Simulation summary

Formula; Symmetry; System; Theory; Remark; Result; observed
Ca2Co3Au; R-3m; -; r2SCAN+rVV10; -; atomic volume 17 A^3/atom; -
MnNi2Ga3; P4/mmm; on the lattice of MnNi2Al3; MACE-MPA-0 (machine-learned potential); -; "c44 93.94 GPa; Voigt-Reuss-Hill Poisson ratio ν_VRH 0.379; longitudinal wave speed cL in a polycrystal 4.920 km s⁻¹; transverse acoustic velocity vT in polycrystalline form 2.173 km s⁻¹; Debye temperature ΘD from the average sound velocity 315.7 K"; -
cubic Ba2BiTaO6; -; at 5 GPa; HSE; -; atomic volume 15 A^3/atom; -
La2MoO6; I-42m; at 3 GPa; r²SCAN; -; "cell parameter a 4.236 Å; lattice parameter c 16.15 Å; volumetric mass density 5.385 g cm⁻³; average nearest-neighbor distance 2.048 Å; shortest O–X distance (X in the first shell) 1.764 Å; longest O bond length in the first coordination shell 2.404 Å"; La2MoO6 (I-42m) at ambient pressure: a = 4.089, c = 15.99 Å (diffraction)
RhNi4; I4/mmm; -2% biaxial strain in the (001) plane; r²SCAN; -; magnetic moment per atom 0.8 μ_B/atom; -
NiSe2; P63/mmc; -; optB86b-vdW; doubtful: it includes the strain energy of another functional's geometry; energy relative to the pyrite phase 140.1 meV atom⁻¹; -
FeCo3Ni4; Immm; -; vdW-DF2; -; magnetic moment per atom 1.3 μ_B/atom; -
Hf4Ru3Co; Pmmm; -1% biaxial strain in the (001) plane; PBEsol+DMFT; -; "largest long-lived d-shell local moment in the paramagnetic state 0.558 μB; maximum short-time (τ = 0) d-shell moment 1.505 μB; quasiparticle mass enhancement 1.505"; -
YAuSnS3; Cmcm; +1.5% biaxial strain in the (001) plane; PET-MAD-S 1.6+D3(BJ) (machine-learned potential); -; atomic volume 24 A^3/atom; -
CaF2; P42/mnm; -; GGA-PBEsol; -; atomic volume 16 A^3/atom; CaF2 (Fm-3m): volume = 13.50 Å³/atom (100 K, diffraction)
CoIrAl; F-43m; spins up-up-down; GGA-PBEsol; -; average nearest-neighbor distance 2.469 Å; -
Zn3WN4; I-42m; -; MACE-MPA-0 (machine-learned potential); -; enthalpy of formation -0.3 eV/atom; -
carbon disulphide; P42/mnm; +1.5% biaxial strain in the (001) plane; vdW-DF; -; "total energy per atom referenced to zero strain 0.346 meV atom⁻¹; mean biaxial stress (tension positive) 0.122 GPa"; -
Zr2SnP; P63/mmc; -; HSE; -; D(E) averaged from about 0.2 eV below to about 0.2 eV above EF 0.578 states/eV per atom; -
Ba3CaTe2Se2; Imm2; -; AM05; doubtful: it includes the strain energy of another functional's geometry; energy relative to the Cmmm ordering -25.71 meV atom⁻¹; -
In5AlP5Sb; P3m1; -; GFN1-xTB (tight binding); -; atomic volume 27 A^3/atom; -